SrPbRu2O6 (I-42m), -1% biaxial strain in the (110) plane
functional: MACE-MPA-0 (machine-learned potential)
strain energy: 1.800 meV per atom
average in-plane stress (tensile positive): -2.289 GPa

Ga<sub>2</sub>SiO<sub>5</sub> (Pnma, orthorhombic), under biaxial strain of -2% in the (010) plane
functional: GGA-PBE
volume: 11.4 Å³ per atom

ordered W<sub>0.75</sub>Mo<sub>0.25</sub>Te<sub>2</sub> (Pm, monoclinic), ε_[001] = +0.75%, uniaxial
functional: LDA+SOC
theoretical band-gap energy: 0.00 eV

SrZnAsF (P4/nmm, tetragonal)
functional: GGA-PBEsol
formation enthalpy: -1.91 eV/atom

orthorhombic SiS<sub>2</sub> (Ibam, orthorhombic), at p = 4 GPa
functional: PBE+D3(BJ)
conduction-band effective mass: 0.61 m_0

La3NbO7 (Cmcm), +2.4% uniaxial strain along [100], other dimensions held
functional: LDA
directionally averaged hole effective mass (harmonic mean): 1.958 m_0
strain energy: 6.483 meV per atom
uniaxial stress (+ tensile, − compressive): 6.348 GPa

GeSiCSn (P3m1, trigonal), ε_[0001] = +1.2%, uniaxial
functional: GGA-PBEsol
near-Fermi-level density of states (DOS, window half-width ≈ 0.2 eV): 0.079 states/eV per atom
strain energy: 1.881 meV per atom
uniaxial stress (+ tensile, − compressive): 2.704 GPa

Al<sub>3</sub>PAs<sub>2</sub> (I-4m2, tetragonal)
functional: HSE06
theoretical band-gap energy: 2.11 eV

MnPbS<sub>2</sub> (C2/m, monoclinic)
functional: LDA
directionally averaged hole effective mass (harmonic mean): 0.312 m_0
maximum site-projected spin moment: 4.389 μ_B

ordered Ga<sub>0.8</sub>In<sub>0.2</sub>P<sub>0.8</sub>As<sub>0.2</sub> (R3m, rhombohedral)
functional: GGA-PBEsol
formation enthalpy: -0.32 eV/atom

Fe<sub>2</sub>PtPd (Pmmm, orthorhombic)
functional: SevenNet-0 (machine-learned potential)
arithmetic mean of the Voigt and Reuss shear moduli: 60.83 GPa
aggregate Young's modulus Y (VRH): 158.2 GPa
Voigt-Reuss-Hill Poisson ratio ν<sub>VRH</sub>: 0.300
polycrystalline longitudinal sound velocity: 4.144 km/s
polycrystalline shear wave velocity: 2.214 km/s
Debye temperature derived from elastic moduli: 306.8 K

SnSi<sub>5</sub>Ge<sub>6</sub> (C2, monoclinic)
functional: GFN1-xTB (tight binding)
volume: 23.7 Å³ per atom

β-NiGa
functional: LDA
near-Fermi-level density of states (DOS, window half-width ≈ 0.2 eV): 0.464 states/eV per atom
⟨v<sub>F</sub>⟩: 6.610 10⁵ m/s

NbVSe<sub>2</sub>Te<sub>2</sub> (P-6m2, hexagonal), at p = 3 GPa
functional: r²SCAN
net spin moment: 0.32 μB per atom

Hg<sub>2</sub>Ga (P-62m, hexagonal)
functional: PET-OMat-S (machine-learned potential)
formation enthalpy: 0.07 eV/atom

MoIn<sub>4</sub> (Immm, orthorhombic), at p = 2 GPa
functional: GGA-PBEsol
net spin moment: 0.20 μB per atom

α-quartz SiO<sub>2</sub>
functional: GGA-PBEsol
conduction-band effective mass: 1.23 m_0
observed: SiO2 (amorphous): electron mass = 0.5 m_e (film, tunnelling effective mass, thermally grown thin oxide, Fowler-Nordheim tunnelling)

NaInGeS<sub>4</sub> (P6<sub>3</sub>, hexagonal), at p = 2 GPa
functional: GGA-PBE
volume: 28.1 Å³ per atom

HfSSe, 2D slab
functional: GGA-PBE
EA: 4.95 eV

Nb<sub>4</sub>CrN<sub>5</sub> (I4/mmm, tetragonal)
functional: PET-OMat-S (machine-learned potential)
remark: not the ground state
arithmetic mean of the Voigt and Reuss shear moduli: 118.3 GPa
aggregate Young's modulus Y (VRH): 310.6 GPa
elastic stiffness constant C<sub>11</sub>: 448.9 GPa
elastic stiffness constant C<sub>12</sub>: 284.1 GPa
elastic stiffness constant C<sub>13</sub>: 138.4 GPa
elastic stiffness constant C<sub>33</sub>: 485.6 GPa

Pb<sub>6</sub>OTe<sub>5</sub> (C2/m, monoclinic), under biaxial strain of +1.2% in the (001) plane
functional: GGA-PBE
strain energy: 1.118 meV per atom
average in-plane stress (tensile positive): 0.446 GPa

wurtzite CdTe, ε_[1-100] = -0.5%, uniaxial
functional: bond-order (force field)
strain energy: 0.118 meV per atom
uniaxial stress (+ tensile, − compressive): -0.199 GPa

AgCuSe (Cmcm, orthorhombic)
functional: r²SCAN
volume: 20.1 Å³ per atom
observed: AgCuSe (Pmmn): volume = 17.57 Å³/atom (diffraction)

Ag3BO3 (R32), +2.4% uniaxial strain along [0001], other dimensions held
functional: r²SCAN
remark: doubtful: the average over energy may be far from the value at the Fermi level itself, and can even change the other way
near-Fermi-level density of states (DOS, window half-width ≈ 0.2 eV): 0.208 states/eV per atom